Zr3NbS8 [R-3m, No. 166], neutral S_{i} center, supercell of 24 atoms by MS-B86bl => density of states within about 0.4 eV of the Fermi energy 0.351 states/eV per atom
Sr3Pd2Sn3 [C2/m, No. 12] by GGA-PBEsol => Debye temperature from elastic constants 212.6 K
Sb4Te3 [R-3m, No. 166], Cr_{Sb} center (3-fold site), substitution level 1/16 by PBE0 => net magnetic moment of the simulation cell (spin only) 3 μB, largest atomic spin magnetic moment 3.717 μB
Hf2SnGeO8 [I-4m2, No. 119] by r2SCAN meta-GGA => direction-averaged hole mass mh (harmonic mean) 1.557 m_0, enthalpy of mixing ΔH_mix from the I41/amd end members HfGeO4 and HfSnO4 11.28 meV atom⁻¹
CeRu2P2 [I4/mmm] by r2SCAN meta-GGA => a-axis length 4.054 Å, unit-cell parameter c 9.749 Å, volumetric mass density 8.378 g/cm^3, mean nearest-neighbour (NN) spacing 2.507 Å, minimum atomic pair distance r_min 2.353 Å; vs expt.: a = 4.042, c = 10.134 Å
Mn6Co5Ni(0 0 1) slab [Immm, No. 71], 12.0 Å thin film by r²SCAN+rVV10 => magnetic moment per atom 2.4 μB per atom
IrPdNi2Si2 [P4mm, No. 99], neutral Pd_{Si} center (next to 1 Ir, 4 Ni and 4 Pd), 24-atom supercell, elemental reference states by HSE06 hybrid DFT (remark: doubtful: it includes the strain energy of another functional's geometry) => defect formation energy 4.4 eV
Ca3Cu2O4Br2 [I4/mmm, No. 139], sheet, thickness 1 layer by HSE06+D3(BJ) (remark: doubtful: it includes the strain energy of another functional's geometry) => enthalpy of formation -2.0 eV per atom
Mo2Zn, (10-10) film, around 12 Å thick, {211} surface in the parent cubic setting, substitutional Nb on the outermost Mo sites by GGA-PBEsol => work function 3.6 eV
HfNH [F-43m, No. 216], As_{N} center, x_As = 12.5% by HSE06 hybrid DFT => computed largest Eg near the Fermi energy 2.330 eV, computed energy of the lowest unoccupied state relative to the highest occupied state 2.330 eV
Y2CBr2 [R-3m], Si substituting for C, 1 in 7 by rVV10 => ΔE_sub 0.6 eV
TaVSi(1 0 0) slab [P4/nmm, No. 129], 5.3 Å thin film by MS0 => computed band gap Eg 0.0 eV
ZnGa2SSe3 [P1], Li substituting for Zn, 1 in 5 by r²SCAN-L (remark: doubtful: it includes the strain energy of another functional's geometry) => ΔE_sub 0.2 eV
Ga2Al3O8 [C2/m], (100) surface, 9.0 Å film by DFT-LDA (remark: doubtful: it includes the strain energy of another functional's geometry) => surface energy 1.2 J/m²
Ti4N5(1 0 0) slab [I4/m, No. 87], 13.2 Å thin film by BEEF-vdW (remark: doubtful: it includes the strain energy of another functional's geometry) => surface energy 1.3 J/m²
TiMn2Al [Fm-3m] by r2SCAN meta-GGA (remark: doubtful) => density of states within about 0.4 eV of the Fermi energy 0.617 states/eV per atom, spin polarization P close to the Fermi level -12.23 %, largest atomic spin magnetic moment 2.469 μB